MgSn3O4 (P4mm) by rev-vdW-DF2 -> formation energy -1.69 eV per atom
C<sub>8</sub>H<sub>4</sub>N<sub>2</sub> (P2<sub>1</sub>/c, #14) by rVV10 -> calculated band gap 3.11 eV
Sr2AsBr (R-3m, #166) by SevenNet-l3i5 (machine-learned potential) -> bulk modulus 30 GPa
Ag<sub>2</sub>HgGeSe<sub>2</sub>Te<sub>2</sub> (P1, #1), P1 ordered phase, 50% dissimilar pairs by PBEsol -> density 6.487 g/cm³, mean distance to the nearest neighbour 2.544 Å, lattice constant a 7.376 Å, lattice constant b 7.429 Å, lattice constant c 8.851 Å
CrSn<sub>2</sub> (P6<sub>2</sub>22, #180), -1.5% (0001) biaxial strain by SevenNet-0 (machine-learned potential) -> energy relative to the unstrained cell 2.233 meV/atom, mean in-plane stress, positive in tension -1.122 GPa
LaCuOTe (P4/nmm, #129) by PBEsol (remark: without LO-TO splitting) -> highest zone-center phonon 403 cm⁻¹
BaYb2NiO5 (Immm), +1.5% uniaxial strain along [001] by PBEsol (remark: doubtful) -> volume 12.8 Å³ per atom; vs expt.: unstrained BaYb2NiO5 (Immm): volume 13.11 Å³/atom (diffraction)
γ-N by r²SCAN+D3(BJ) (remark: doubtful: two programs disagree under rev-vdW-DF2) -> volume 19.1 Å³ per atom
Lu<sub>3</sub>NiGa<sub>2</sub>Zn<sub>3</sub> (P-62m, #189) by PBEsol+DMFT -> largest lasting moment of a d shell in the paramagnet 0.038 μB, largest instantaneous moment of a d shell 0.945 μB, mass enhancement of the quasiparticles 1.038
Ir3P2 (P-4m2) by r2SCAN -> formation energy -0.36 eV per atom
Li2MgGeTe4 (I-4) by BEEF-vdW -> formation energy -0.63 eV per atom
Ni4SnSb (P4mm), +4.5% shear strain between [001] and [110] by PBEsol+SOC -> density of states within about 0.2 eV of the Fermi level 0.711 states/eV per atom
Mo3Al2C (P4132), +1.5% biaxial strain in the (110) plane by r2SCAN -> density 7.171 g/cm³, mean distance to the nearest neighbour 2.289 Å, shortest distance from Mo to its first shell of neighbours 2.146 Å, longest distance from Mo to its first shell of neighbours 2.186 Å, strain normal to the (110) plane -1.332 %
Co<sub>3</sub>AgAl<sub>4</sub> (P3m1, #156) by LDA -> magnetic moment 0.40 μB per atom
InGa<sub>7</sub>Se<sub>7</sub>S (P3m1, #156), at 3 GPa by rev-vdW-DF2 -> hole mass (harmonic mean over directions) 0.181 m_e
CuSiBiS (R3m, #160) by LAK -> formation energy -0.11 eV per atom
BSe (R-3m, #166), at 4 GPa by LDA -> hole mass (harmonic mean over directions) 0.468 m_e
Ca2AsI (P3m1) by r²SCAN+SOC -> electron effective mass 0.76 electron masses
BaSr<sub>2</sub>Ti<sub>3</sub>O<sub>9</sub> (P4/mmm, #123), +2% (100) biaxial strain by rigid-ion Morse (force field) -> volume 12.6 Å³ per atom
ZrSn2Se6 (P-31c), on the lattice of ZrSn2S6 by HSEsol -> calculated band gap 0.57 eV
TaTiPtAl<sub>3</sub> (P-3m1, #164), P-3m1 ordered phase, 62% dissimilar pairs by HSE06 (remark: doubtful: it includes the strain energy of another functional's geometry) -> energy relative to the P63mc order -12.80 meV/atom
Al<sub>5</sub>N<sub>2</sub>PAs<sub>2</sub> (Imm2, #44) by AM05 (remark: doubtful: it includes the strain energy of another functional's geometry) -> formation energy -0.62 eV per atom
Lu3Rh2Pt (P4/mmm) by PET-OMAD-S (machine-learned potential) -> shear modulus (Hill average) 31.94 GPa, Young's modulus (Hill average) 88.39 GPa, elastic constant C11 151.4 GPa, elastic constant C12 116.3 GPa, elastic constant C13 112.5 GPa, elastic constant C33 156.8 GPa
FrCs<sub>2</sub>Ag<sub>3</sub>Sb<sub>2</sub> (R-3m, #166) by PET-MAD-S 1.6 (machine-learned potential) -> volume 37.9 Å³ per atom